HSE06 run on Rb3SeTe3V [R3m], fixed Rb3NbSeTe3 cell finished: computed E_gap = 1.63 eV
DD-RSH-CAM run on O4PtSe [Cmcm], at a pressure of 2.5 GPa (remark: doubtful: the step to a band edge, which was taken from another method's bands, may not hold here) finished: computed E_gap = 1.91 eV
SCAN run on CZGS (Cu2ZnGeS4) [Ama2], (001) plane strained biaxially by -3%, remaining dimensions unchanged finished: computed E_gap = 0.87 eV [experimental value: unstrained Cu2ZnGeS4 (wurtz-stannite, Pmn21): band gap 2.14 eV (indirect, E parallel to b, extrapolated to 0 K, polarised optical absorption)]
AM05 run on Cs3O8Rb [C2] finished: computed E_gap = 0.00 eV
HSE06 run on B6Bi3PSb2 [P3m1], ε_[1-100] = +1.6%, uniaxial finished: computed E_gap = 0.44 eV
r²SCAN run on N4Nb7Ta [P3m1] finished: computed E_gap = 0.00 eV
HSE06 run on C2GeSi7 [Imm2], +0.75% shear, axes [010] and [001] finished: computed E_gap = 0.00 eV
AM05 run on Al3Cu2Rh [P4/mmm], fixed Ru2RhAl3 cell finished: computed E_gap = 0.00 eV
PBEsol run on AlFSe [C2/m] finished: computed E_gap = 3.25 eV
GW (G0W0 from PBEsol) run on C2H5N3S3 [Cc] finished: computed E_gap = 3.29 eV
r²SCAN run on CdO4Zn3 [R-3m], -1% (0001) biaxial strain finished: computed E_gap = 0.89 eV [experimental value: CdO4Zn3 (alloy, P63mc): band gap 2.46 eV (film, near-band-edge luminescence)]
HSE06 run on indium sesquioxide (In2O3) [C2/m] finished: computed E_gap = 2.48 eV [experimental value: In2O3 (cubic, Ia-3): band gap 2.8 eV]